Task: estimate the hybrid DFT (HSE06) result for Cd3Mg2Se5 in R-3m (applied [1-100]–[11-20] shear of +3.6%).
Answer: theoretical energy gap 1.02 eV

Task: estimate the DFT (LDA) result for Br4InKRb2 in P2/m.
Answer: theoretical energy gap 2.96 eV

Q: What does DFT-PBEsol give for Cu2AlGaS4 in I-4?
A: The theoretical energy gap is 1.23 eV.

Task: estimate the GW (G₀W₀@HSE06) result for Pb3STe3Zn in R3m.
Answer: theoretical energy gap 1.45 eV

Task: estimate the AM05 result for YMn2Si2 in Fmmm.
Answer: theoretical energy gap 0.00 eV

Q: What does evGW0@r²SCAN give for CuPt-ordered AlAs2Ga (ε_biax = +1.5% in the (0001) plane, all other strains zero)?
A: The theoretical energy gap is 1.66 eV.

Task: estimate the TM result for AuC2K in P4/mmm.
Answer: theoretical energy gap 1.72 eV

Task: estimate the MS2 result for Cs3RbS2 in P-4m2 (P = 1 GPa).
Answer: theoretical energy gap 2.46 eV

Q: What does hybrid DFT (HSE06) give for Al2Cd2Se6Zn in P1?
A: The theoretical energy gap is 2.52 eV.

Q: What does evGW0@r²SCAN give for CdTiO3 (cadmium titanate) in R3c (with the lattice vectors of MgTiO3)?
A: The theoretical energy gap is 4.44 eV.
In experiments on unstrained CdTiO3 (Pnma), the band gap is 2.8 eV (powder, diffuse reflectance).

Task: estimate the rVV10 result for ZrMoSe4 in Pmmn.
Answer: theoretical energy gap 0.00 eV

Task: estimate the vdW-DF3-opt1 result for As2B3Sb in P-4m2.
Answer: theoretical energy gap 0.66 eV